Computed values

According to PBE, glaserite K3NaS2O8 (under 7.5 GPa pressure) has a calculated band gap of 6.54 eV.
According to PBEsol, tetragonal O2 Zr1 (P42/nmc) (under uniaxial strain of +0.5% in the [110] direction) has a calculated smallest direct gap of 4.036 eV. Measurements on O2 Zr1 (tetragonal, P42/nmc) find a smallest direct gap of 5.87 eV (film, nanostructure, 5 nm layers in Al2O3 nanolaminate, Al2O3 absorption subtracted, optical transmission and reflection).
According to PBEsol+SOC, tetragonal ordered CaTe0.5Se0.5 (P4/nmm) (remark: doubtful: it includes the strain energy of another functional's geometry) has a formation energy of -1.82 eV per atom.
According to PBEsol, tetragonal Ga2 Hg1 S4 (I-4) (constrained to the MnGa2S4 lattice) has a mean distance to the nearest neighbour of 2.322 Å and a mean distance from the Hg site to its 4 nearest neighbours of 2.510 Å.
At the r²SCAN+D4 level, rhombohedral I1 Li3 S1 (R3) shows an elastic constant C13 of 17.97 GPa, an elastic constant C33 of 51.35 GPa, an elastic constant C44 of 16.89 GPa, a Poisson's ratio (Hill average) of 0.241, a longitudinal speed of sound in a polycrystal of 4.207 km/s and a transverse speed of sound in a polycrystal of 2.457 km/s.
According to MACE-MPA-0 (machine-learned potential), trigonal Pt3 S1 Se5 (P3m1) (remark: doubtful: it includes the strain energy of another functional's geometry) has a formation energy of -0.33 eV per atom.
At the MACE-MPA-0 (machine-learned potential) level, cubic K3Sb (under 1.5 GPa pressure) shows a lowest optical phonon at the zone centre (negative if imaginary) of 87.34 cm⁻¹.
According to PBEsol, orthorhombic Mo1 N2 Nb1 (Pnnm) has a density of states within about 0.4 eV of the Fermi level of 0.431 states/eV per atom.
According to WC, orthorhombic Al1 Ga1 N1 Sb1 (Pmm2) has a density of states within about 0.2 eV of the Fermi level of 0.313 states/eV per atom and a mean Fermi velocity of 7.389 10⁵ m/s.
According to r2SCAN, cubic Al1 Au1 Cu2 (Fm-3m) (under 2.5 GPa pressure) has a density of states within about 0.2 eV of the Fermi level of 0.244 states/eV per atom and a mean Fermi velocity of 13.12 10⁵ m/s.
According to r2SCAN, tetragonal N2 V1 W1 (P4/mmm) (remark: doubtful) has a magnetic moment of 0.31 μB per atom.
At the PBEsol level, cubic C1 Ni1 Si1 (F-43m) shows a density of states within about 0.2 eV of the Fermi level of 0.286 states/eV per atom and a mean Fermi velocity of 4.821 10⁵ m/s.
At the r2SCAN level, GaIn3Sb4 (Amm2) shows a volume of 33.6 Å³ per atom.
At the PBE level, tetragonal Ca2 Cd1 Se4 Zn1 (P4/mmm) shows a formation energy of -1.16 eV per atom.
At the PBEsol level, cubic O4 Pd2 Si1 (Fd-3m) shows a density of 6.662 g/cm³, a mean distance to the nearest neighbour of 1.821 Å, a lattice constant a of 8.472 Å and a mean distance from the Pd site to its 6 nearest neighbours of 2.223 Å.
At the PBEsol level, tetragonal Ba1 Ca1 O6 Ti2 (P4/mmm) (constrained to the BaSrTi2O6 lattice) shows a calculated band gap of 1.78 eV.
At the LDA+U level, alpha-FeSO4 (Cmcm) (-2.4% uniaxial strain along [100]) shows a largest spin moment on one atom of 3.800 μB. As measured, unstrained FeSO4 (orthorhombic, Cmcm) has an ordered moment of 4.1 μB (for Fe, 4.2 K).
According to GFN1-xTB (tight binding), rhombohedral C7 Si6 Sn1 (R3m) has a volume of 11.5 Å³ per atom.
At the Stillinger-Weber (force field) level, a freestanding sheet of S2 W1 (remark: without LO-TO splitting) shows a highest zone-center phonon of 486 cm⁻¹.
At the GFN1-xTB (tight binding) level, monoclinic Co1 Mo2 S4 (C2/m) (ε_biax = -0.75% in the (010) plane) shows a density of states within about 0.2 eV of the Fermi level of 0.743 states/eV per atom, an energy relative to the unstrained cell of 1.210 meV/atom and a mean in-plane stress, positive in tension of -1.593 GPa.
At the PET-OMat-S+D3(BJ) (machine-learned potential) level, MnO2 (P42nm) (-1% biaxial strain in the (001) plane) shows an energy relative to the unstrained cell of 2.156 meV/atom and a mean in-plane stress, positive in tension of -3.661 GPa.
At the PBE level, orthorhombic C1 Ge1 Si2 (Pmm2) shows a lattice constant a of 3.451 Å, a lattice constant b of 3.583 Å, a lattice constant c of 5.114 Å, a density of 3.697 g/cm³, a mean distance to the nearest neighbour of 2.096 Å and a shortest distance from C to its first shell of neighbours of 1.992 Å.
At the LDA level, D022 TaAl3 (under uniaxial strain of +2% in the [001] direction) shows a density of states within about 0.2 eV of the Fermi level of 0.156 states/eV per atom, a mean Fermi velocity of 3.575 10⁵ m/s, an energy relative to the unstrained cell of 5.163 meV/atom and a uniaxial stress, positive in tension of 5.392 GPa.
According to PBE0@PBE, rhombohedral Hf1 O6 Sn1 Zn2 (R3) (ε_biax = +0.8% in the (11-20) plane) has a calculated smallest direct gap of 5.239 eV.
At the SCAN level, HfZrTi2O8 (Pm) shows a calculated band gap of 3.26 eV.
According to PBE, a freestanding sheet of Cd1 O1 has a mean distance to the nearest neighbour of 2.243 Å, a height between the outermost atoms of 0.227 Å, a lattice constant a of 4.479 Å and a mean distance from the Cd site to its 4 nearest neighbours of 2.243 Å.
According to rev-vdW-DF2, trigonal Bi4 Ge1 Te7 (P-3m1) has an electron effective mass of 0.11 electron masses. Measurements on it find an electron mass of 0.27 m_e (conductivity mass, strongly degenerate n-type, reflectivity).
According to PBEsol, ScInAl2N4 (P3m1) (-3% biaxial strain in the (10-10) plane, other dimensions held) has a lowest optical phonon at the zone centre (negative if imaginary) of 65.56 cm⁻¹, a mean electronic relative permittivity of 5.844 and a long-wavelength refractive index (mean over directions) of 2.417.
At the GFN1-xTB (tight binding) level, WMo3S8 (Pmm2) (remark: doubtful: it relaxed to a cell whose proportions differ from the given one's by over 8%) shows a hole mass (harmonic mean over directions) of 0.943 m_e, a shear modulus (Hill average) of 27.88 GPa, a Young's modulus (Hill average) of 71.73 GPa and a Poisson's ratio (Hill average) of 0.286.
At the vdW-DF-C09 level, orthorhombic In1 Sn4 (Ccce) shows a formation energy of 0.03 eV per atom.
According to PBEsol, wurtzite AlAs (P63mc) has a shear modulus (Hill average) of 37.84 GPa, a Young's modulus (Hill average) of 96.64 GPa, an energy relative to the Pa-3 structure of -117.6 meV/atom, a Poisson's ratio (Hill average) of 0.277 and a Vickers hardness (empirical estimate) of 5.713 GPa. When AlAs (F-43m) is measured, the shear modulus is 44 GPa, the Young's modulus is 116 GPa and the Knoop hardness is 5 GPa. When AlAs (zincblende, F-43m) is measured, the Poisson's ratio is 0.26.
At the SevenNet-l3i5 (machine-learned potential) level, trigonal N2 W1 Zr1 (P-3m1) shows a shear modulus (Hill average) of 108.4 GPa, a Young's modulus (Hill average) of 292.6 GPa, an elastic constant C11 of 470.7 GPa, an elastic constant C12 of 283.1 GPa, an elastic constant C13 of 220.0 GPa and an elastic constant C33 of 544.8 GPa.